hybrid DFT (HSE06) predicts that Li11Sb2N7 (P1) has a calculated direct gap E_g^dir of 2.99 eV. hybrid DFT (HSE06) predicts that BiF5 (P4bm) has a calculated direct gap E_g^dir of 3.02 eV. hybrid DFT (HSE06) predicts that the radium scandium niobium oxide Ra2ScNbO6 (Cmm2) has a calculated direct gap E_g^dir of 3.89 eV. hybrid DFT (HSE06) predicts that Cs2PbSn intermetallic (Pmmn) has a calculated direct gap E_g^dir of 1.43 eV. hybrid DFT (HSE06) gives Li2Al2SeSCl4 (Cc) a calculated direct gap E_g^dir of 5.47 eV. hybrid DFT (HSE06) gives the lithium lutetium bromide LiLuBr4 (P2/c) a calculated direct gap E_g^dir of 5.27 eV. hybrid DFT (HSE06) predicts that the strontium lutetium tantalum oxide Sr2LuTa3O11 (P6_3/m) has a calculated direct gap E_g^dir of 5.61 eV, a calculated energy gap including spin-orbit interaction of 5.43 eV, a ρ of 8.29 g/cm^3 and an E_hull (compound itself excluded from the hull) of 33 meV atom⁻¹. DFT (r2SCAN) predicts that CsVF6 (cesium hexafluorovanadate(V)) (R-3) has a calculated direct gap E_g^dir of 3.75 eV. In experiments on NbS3 (P-1), the density is 4.143 g/cm³ (distorted ZrSe3 type). In experiments on NbS3 (type II, P21/m), the band gap is 0.38 eV (Peierls gap 2Δ of the charge-density-wave state). HSEsol predicts that niobium trisulphide-I (P-1) has a calculated direct gap E_g^dir of 1.40 eV, a ρ of 4.08 g/cm^3 and an E_hull (compound itself excluded from the hull) of -13 meV atom⁻¹. r2SCANh gives BaAgSeF (P4/nmm) a calculated direct gap E_g^dir of 2.34 eV, a ρ of 6.34 g/cm^3 and an E_hull (compound itself excluded from the hull) of -56 meV atom⁻¹. r2SCAN+U gives the cobalt manganese fluoride CoMnF6 (P-1) a calculated direct gap E_g^dir of 1.85 eV. hybrid DFT (HSE06) predicts that SrCdSiS4 (Ama2) has a calculated direct gap E_g^dir of 3.94 eV. Experiment gives BaSbO3 (Fm-3m) a smallest direct gap of 2.54 eV (breathing-distorted cubic perovskite, powder, 300 K, diffuse reflectance spectroscopy). r2SCANh predicts that BaSbO3 (Fm-3m) has a calculated direct gap E_g^dir of 2.77 eV, a ρ of 6.73 g/cm^3 and an E_hull (compound itself excluded from the hull) of 82 meV atom⁻¹. hybrid DFT (HSE06) gives Cs5I4Br (Cmmm) a calculated direct gap E_g^dir of 4.64 eV, a ρ of 3.37 g/cm^3 and an E_hull (compound itself excluded from the hull) of 30 meV atom⁻¹. r2SCAN+U predicts that BaCoO3 (C2/c) has a calculated direct gap E_g^dir of 1.68 eV. hybrid DFT (HSE06) gives GeAs4Te7 (P-3m1) a calculated direct gap E_g^dir of 0.51 eV. HSEsol gives BaLaLuO4 (Pnma) a calculated direct gap E_g^dir of 5.11 eV, a ρ of 7.45 g/cm^3 and an E_hull (compound itself excluded from the hull) of 39 meV atom⁻¹. hybrid DFT (HSE06) predicts that AgAlCl4 (silver tetrachloroaluminate) (I-4) has a calculated direct gap E_g^dir of 5.33 eV. hybrid DFT (HSE06) gives the thallium platinum sulfide Tl2Pt3S4 (P2/m) a calculated direct gap E_g^dir of 0.81 eV. hybrid DFT (HSE06) predicts that ScSeBr (Pmmn) has a calculated direct gap E_g^dir of 2.41 eV. In the lab, CaMg2Sb2 (P-3m1) shows a density of 3.95 g/cm³ (Al2CaSi2 type, direct density measurement). hybrid DFT (HSE06) predicts that the calcium magnesium antimonide CaMg2Sb2 (P-3m1) has a calculated direct gap E_g^dir of 2.00 eV and a ρ of 3.87 g/cm^3. HSE06+D3 gives GdCl2 (R3m) a calculated direct gap E_g^dir of 1.72 eV and a ρ of 5.05 g/cm^3. hybrid DFT (HSE06) predicts that the cobalt manganese sulfide CoMnS2 (I-42d) has a calculated direct gap E_g^dir of 2.72 eV. DFT (PBE) gives the magnesium tantalum nitride Mg2TaN3 (Cc) a calculated direct gap E_g^dir of 1.70 eV. DFT (PBE) gives the potassium barium bismuth oxide KBa4Bi3O (I4/mcm) a calculated direct gap E_g^dir of 0.85 eV. r2SCAN+U predicts that CoS2O7 (C2) has a calculated direct gap E_g^dir of 3.80 eV. r2SCAN+U gives Cs4Rb3Ni2F11 (I4/mmm) a calculated direct gap E_g^dir of 5.09 eV. r2SCAN+rVV10 predicts that Na3MnAgBi2 intermetallic (C2) has a calculated direct gap E_g^dir of 0.32 eV. hybrid DFT (HSE06) gives the silver palladium bromide AgPdBr5 (P-1) a calculated direct gap E_g^dir of 0.71 eV. hybrid DFT (HSE06) predicts that RbCo2TeO6 (C2) has a calculated direct gap E_g^dir of 3.70 eV. hybrid DFT (HSE06) gives PtTeCl (P2_1/c) a calculated direct gap E_g^dir of 0.92 eV. r2SCAN+U predicts that FeTaO4 (iron orthotantalate) (C2/m) has a calculated direct gap E_g^dir of 2.92 eV.